First-principles data

Q: What does SCAN give for Hf3CN2 in C2/m (C2/m atomic arrangement with 44% mixed pairs) (remark: doubtful: it includes the strain energy of another functional's geometry)?
A: The formation energy from the elements is -1.7 eV atom⁻¹.

Task: estimate the HSE06 result for Al2GaP2N in P3m1.
Answer: calculated bandgap energy 0.5 eV

Measurements on Sc2O3 (Ia-3) find an electronic permittivity of 4 (square of refractive index).
Q: What does PBEsol give for Sc2O3 in R-3c?
A: The minimum optical phonon frequency ω_min at the Γ point (imaginary modes negative) is 205.4 cm⁻¹ and the ⟨ε∞⟩ is 4.827.

In the lab, unstrained In2CdO4 (Fd-3m) shows a volume of 13.75 Å³/atom (diffraction).
Task: estimate the PBEsol result for In2CdO4 in Imma (+1.5% biaxial strain parallel to (001)).
Answer: cell volume per atom 14 Å^3/atom

Task: estimate the mBJ result for Zn2Na2CSe in P4mm.
Answer: electron effective mass m* 0.72 m0

Task: estimate the r²SCAN result for Al2W in Fm-3m (with the lattice vectors of TaAl2).
Answer: density of states N(E) averaged over approximately EF ± 0.2 eV 1.061 states/eV per atom and mean Fermi speed 3.794 10⁵ m/s

Q: What does MACE-MPA-0 (machine-learned potential) give for MoNbN2 in P-6m2?
A: The cell volume per atom is 10 Å^3/atom.

Task: estimate the r2SCAN0 result for LaSO in Cmce.
Answer: calculated direct gap Eg,dir 4.108 eV

Q: What does r²SCAN give for WNbS2Se2 in P3m1?
A: The density of states N(E) averaged over approximately EF ± 0.2 eV is 0.448 states/eV per atom.

Q: What does PBEsol give for Sn5Si3 in P-43m (remark: without LO-TO splitting)?
A: The highest optical phonon frequency at Γ is 328 cm⁻¹.

Q: What does SevenNet-0 (machine-learned potential) give for a 2D form of MoO3 (isotropic in-plane strain of +2.4%)?
A: The strain energy is 7.788 meV atom⁻¹ and the mean in-plane 2D stress (positive = tensile) is 2.555 N/m.

Q: What does PBEsol give for In3BP4 in Pmmm?
A: The cell volume per atom is 19 Å^3/atom.

Experiment gives TbNiGe (Pnma) a = 6.922 Å (293 K, X-ray diffraction, on the paper's own axes).
Q: What does PBE give for TbNiGe in Pnma?
A: The lattice constant a is 6.966 Å, the cell length b is 4.249 Å and the lattice parameter c is 7.264 Å.

Experiment gives unstrained Ti2N (P42/mnm) a density of 4.91 g/cm³ (X-ray density). Experiment gives unstrained Ti2N (tetragonal ordered, I41/amd) a = 4.226, c = 8.452 Å (annealed at 800 K).
Task: estimate the PBE result for δ′-Ti2N (-0.8% biaxial strain parallel to (001)).
Answer: lattice constant a 4.115 Å, lattice parameter c 8.915 Å, calculated density 4.828 g/cc, avg. NN distance rNN 2.058 Å, shortest N–X distance (X in the first shell) 2.058 Å and longest N–X distance (X = first-shell neighbor) 2.065 Å

Task: estimate the PBE result for Ni4Fe in C2/m (uniaxial strain ε = -0.8% along [100]).
Answer: cell volume per atom 11 Å^3/atom

Q: What does rev-vdW-DF2 give for ReMo3S8 in Pmm2 (+1.6% biaxial strain parallel to (010))?
A: The density of states N(E) averaged over approximately EF ± 0.4 eV is 0.310 states/eV per atom, the strain energy is 5.753 meV atom⁻¹ and the average in-plane normal stress (+ tensile, − compressive) is 3.217 GPa.